Computed values

At the LDA level, ZrTa3AlSn in Aem2 (1 + 1 superlattice) shows a calculated electronic band gap of 0.00 eV. In experiments on RuSi0.5Ge0.5 (alloy, P213), the band gap is 0.2 eV (electrical transport). At the EV93 level, Ru2SiGe in R-3m (4 + 4 superlattice) shows a calculated electronic band gap of 0.00 eV. According to HSE12, In3Ga3As2Sb4 in C222 (1 + 1 superlattice) has a calculated electronic band gap of 0.00 eV. At the r²SCAN level, PtAlIn in P4/mmm (2 + 2 superlattice) shows a calculated electronic band gap of 0.00 eV.